DFT results

CsAuMgTe2 in Cmme, #67 (+1.5% biaxial strain in the (010) plane) was studied in RS-DDH, where its calculated energy gap equals 3.24 eV.
Mg6InAl in Amm2 was studied in hybrid DFT (HSE06), where its min. optical phonon freq. at Γ (imag. as negative) equals 72.64 cm^-1.
ordered AlAs0.25Sb0.75 in R3m, #160 (on the lattice of Ga4AsSb3) was studied in MACE-MPA-0 (machine-learned potential), where its min. optical phonon freq. at Γ (imag. as negative) equals 43.83 cm^-1.
AgAlSn in F-43m, #216 was studied in PET-OMat-S (machine-learned potential), where its longitudinal wave velocity of the polycrystalline aggregate equals 3.455 km s⁻¹, its polycrystalline transverse sound velocity equals 1.140 km s⁻¹ and its Debye temperature (elastic) equals 136.8 K.
Within hybrid DFT (HSE06), Mg3ZrSc2Pd6 in Immm is found to have a calculated energy gap of 0.00 eV.
Within DFT (r2SCAN), ScMgPd6 in P4/mmm, #123 is found to have a mean atomic volume of 15.5 Å3/atom.
Within PET-MAD-S 1.6 (machine-learned potential), rock-salt TaC is found to have a mean atomic volume of 11.1 Å3/atom. Experiment gives it a volume of 11.04 Å³/atom (diffraction).
Within DFT-PBEsol, K3InI4 in I4/mmm, #139 (+2% uniaxial strain along [100]) is found to have a min. optical phonon freq. at Γ (imag. as negative) of 11.18 cm^-1, a mean electronic dielectric constant ε∞ of 3.945 and a mean long-wavelength refractive index of 1.986.
TiZn in Cmmm, #65 was studied in DFT (LDA), where its DOS near EF (about ±0.4 eV) equals 0.747 states/eV per atom.
SnTiO3 in P21/m, #11 (on the lattice of PbTiO3) was studied in CAM-B3LYP, where its calculated energy gap equals 6.24 eV. As measured, unstrained SnTiO3 (R-3) has a band gap of 1.82 eV (powder, diffuse reflectance).
Within hybrid DFT (HSE06), CaZnPH in R-3m is found to have an E_f of -0.78 eV/atom.
Mg5Ga in R32, #155 was studied in hybrid DFT (HSE06), where its calculated energy gap equals 0.00 eV.
Within G0W0+BSE, Rb2AuH5 in I4mm (+2.4% biaxial strain in the (001) plane) is found to have an Eb^exc of the direct-exciton ground state of 1.469 eV and an E_opt (first bright exciton) of 3.059 eV.
HfTiS4 in P-3m1 (+3.6% biaxial strain in the (0001) plane) was studied in HSE06+D3(BJ), where its calculated energy gap equals 1.09 eV.
Within hybrid DFT (HSE06), SrRu2O6 in P-31m (+1.6% biaxial strain in the (10-10) plane) is found to have a calculated energy gap of 0.00 eV. As measured, unstrained SrRu2O6 (P-31m) has a band gap of 0.4 eV (single crystal, 10 K, Ru L3 RIXS).
D019 MoIr3 was studied in HSE12s, where its calculated energy gap equals 0.00 eV.
Within HSE06+D3(BJ), NaCdI3 in C2/m, #12 (remark: doubtful) is found to have a hole effective mass mh* harmonically averaged over directions of 1.750 m0.
Within r²SCAN+SOC, CaNiSn3 in I4mm, #107 is found to have a DOS near EF (about ±0.2 eV) of 0.301 states/eV per atom.
Within GW (G0W0 from r²SCAN), Ge in Cmcm is found to have a calculated energy gap of 0.74 eV.
CaMn2P2 in P21/m, #11 was studied in DFT (r2SCAN) (remark: doubtful), where its E_f equals -0.79 eV/atom.
Within AM05, Ti4C5 in I4/m, #87 (on the lattice of Ti4N5) is found to have a calculated energy gap of 0.00 eV.
AgAlGeS4 in I-4 was studied in hybrid DFT (HSE06), where its min. optical phonon freq. at Γ (imag. as negative) equals 61.20 cm^-1.
TiMoAuAl in Pmmm, #47 was studied in hybrid DFT (HSE06), where its DOS near EF (about ±0.2 eV) equals 0.409 states/eV per atom and its average vF equals 4.237 10⁵ m/s.
Within r²SCAN+SOC, TaVSn in Imma, #74 is found to have a DOS near EF (about ±0.2 eV) of 0.646 states/eV per atom.
Ti2VGe2Si4 in C222, #21 was studied in DFT-PBEsol, where its mean atomic volume equals 13.9 Å3/atom.
RhCo3Al4 in P4/mmm, #123 was studied in DFT-PBEsol, where its DOS near EF (about ±0.2 eV) equals 0.483 states/eV per atom, its G_VRH equals 115.3 GPa, its VRH Young's modulus equals 289.7 GPa, its C11 equals 303.5 GPa, its C12 equals 155.2 GPa and its C13 equals 134.4 GPa.
HfRuAl2 in F-43m, #216 (on the lattice of TiRuAl2) was studied in DFT (r2SCAN), where its calculated direct band gap equals 0.435 eV.
Co2RuAl3 in P4/mmm was studied in DFT-PBEsol, where its min. optical phonon freq. at Γ (imag. as negative) equals 145.9 cm^-1.
Within DFT (LDA), NbIrCuAl in F-43m, #216 is found to have a min. optical phonon freq. at Γ (imag. as negative) of 98.39 cm^-1.
Within hybrid DFT (HSE06), Ti2AuAg3 in P4mm, #99 is found to have a DOS near EF (about ±0.2 eV) of 0.331 states/eV per atom, an electron spin polarization in an energy window around EF of 28.16 % and a maximum local spin moment of 0.823 Bohr magnetons.
NbRhSb in F-43m, #216 was studied in PET-OMAD-S (machine-learned potential), where its longitudinal wave velocity of the polycrystalline aggregate equals 4.643 km s⁻¹, its polycrystalline transverse sound velocity equals 2.249 km s⁻¹ and its Debye temperature (elastic) equals 281.1 K.
ordered Mg0.25Cd0.5Zn0.25Se in Pmm2, #25 was studied in DFT-PBEsol (remark: doubtful), where its mean electronic dielectric constant ε∞ equals 6.783, its direction-averaged lattice contribution to the thermal conductivity at 300 K equals 5.569 W/(m K), its orientation-averaged phonon thermal conductivity at 300 K for isotopically pure material equals 5.688 W/(m K) and its mean long-wavelength refractive index equals 2.604.